| crystal | space group | system | experimental value | functional | remark | result |
|---|---|---|---|---|---|---|
| In2GaSb3 | #156 | - | - | r2SCAN meta-GGA | - | density of states within about 0.2 eV of the Fermi level 0.015 states/eV per atom |
| YIn7N8 | #65 | - | - | DFT (PBE) | doubtful: it includes the strain energy of another functional's geometry | formation energy -0.12 eV per atom |
| GeSi7 | #115 | - | - | r2SCAN meta-GGA | - | volume 20.4 Å³ per atom |
| NaHF2 | #166 | - | - | GW (G₀W₀@PBE) | - | theoretical band gap 11.34 eV |
| fluorite PrO2 | #225 | pressurized to 12 GPa | - | DFT (PBEsol) | - | lowest optical phonon at the zone centre (negative if imaginary) 334.8 cm⁻¹ |
| AuAg3In | #160 | +3% (0001) biaxial strain, out-of-plane dimension fixed | - | DFT (PBEsol) | - | density of states within about 0.2 eV of the Fermi level 0.307 states/eV per atom; mean in-plane stress, positive in tension 5.666 GPa |
| rock-salt EuS | #225 | +0.8% [111] uniaxial strain | - | PET-OMat-S (machine-learned potential) | - | energy relative to the unstrained cell 0.333 meV/atom; uniaxial stress, positive in tension 0.543 GPa |
| Ge3Si3N8 | #146 | (10-10) plane strained biaxially by +2% | - | DFT (PBEsol) | - | lattice constant c 5.871 Å; density 4.591 g/cm³; mean distance to the nearest neighbour 1.777 Å; shortest distance from N to its first shell of neighbours 1.747 Å; longest distance from N to its first shell of neighbours 1.882 Å; strain normal to the (10-10) plane -1.365 % |
| KCuF2 | P4/mmm | - | - | DFT (PBE) | - | mean Fermi velocity 1.562 10⁵ m/s |
| TiVO3 | #161 | - | - | r2SCAN meta-GGA | not the ground state; doubtful: it includes the strain energy of another functional's geometry | formation energy -2.89 eV per atom |
| MoReS4 | #187 | cell parameters taken from MoReSe4 | - | r2SCAN+rVV10 | - | density of states within about 0.2 eV of the Fermi level 0.433 states/eV per atom |
| Zr3Fe4Sb2 | #189 | +3% [11-20] uniaxial strain | - | DFT (PBEsol) | doubtful: the average over energy may be far from the value at the Fermi level itself, and can even change the other way | density of states within about 0.2 eV of the Fermi level 0.811 states/eV per atom |
| L10 PdNi | - | - | - | DFT (PBEsol) | - | volume 12.6 Å³ per atom |
| CaC2-type BaO2 | - | - | - | DFT (PBE) | - | electron effective mass 0.59 electron masses |
| Cu5Ge2 | #166 | (0001) plane strained biaxially by -3.6% | - | DFT (PBE) | - | density of states within about 0.2 eV of the Fermi level 0.312 states/eV per atom; energy relative to the unstrained cell 26.48 meV/atom; mean in-plane stress, positive in tension -8.202 GPa |
| Sb2Te2Se | - | isolated sheet, in-plane strain: +1%, biaxial | - | DFT (PBEsol) | - | theoretical band gap 0.76 eV |
| w-BN | - | - | BN (hexagonal, P63/mmc): band gap 5.97 eV (bulk) | MS2 | - | theoretical band gap 5.69 eV |
| orthorhombic BaTiO3 | - | +2.4% (001) biaxial strain, out-of-plane dimension fixed | unstrained BaTiO3 (tetragonal, P4mm): smallest direct gap 3.13 eV (single crystal, 298 K, from k^2 extrapolation, optical absorption edge) | DFT (PBE) | - | theoretical smallest direct gap 2.899 eV |
| Cd2SeTe | R-3m | - | - | DFT (PBE) | doubtful | volume 26.0 Å³ per atom |
| cubic GeTe | #225 | - | volume 27.27 Å³/atom (diffraction) | rVV10 | - | volume 28.6 Å³ per atom |
| CsRbGe2Cl6 | #6 | - | - | HSE06 hybrid DFT | - | theoretical smallest direct gap 4.673 eV |
| LaIr3Si2 | #191 | (0001) plane strained biaxially by -3% | - | r2SCAN meta-GGA | - | theoretical band gap 0.00 eV |
| InGaNAs | #160 | (0001) plane strained biaxially by -3% | - | MACE-MPA-0 (machine-learned potential) | - | volume 18.7 Å³ per atom |
| CoPt3Ni2 | P2/m | - | - | WC | - | theoretical band gap 0.00 eV |